Computed values

magnesium metagermanate (Cm) by hybrid DFT (HSE06) → theoretical electronic band gap 1.58 eV; vs measured: MgGeO3 (Pbca): optical gap 5.68 eV (polycrystal, 295 K, diffuse reflectance)
zinc orthosilicate phase II, -0.75% biaxial strain parallel to (001) by DFT (PBEsol) → theoretical electronic band gap 2.77 eV; vs measured: unstrained Zn2SiO4 (willemite, R-3): band gap 5.4 eV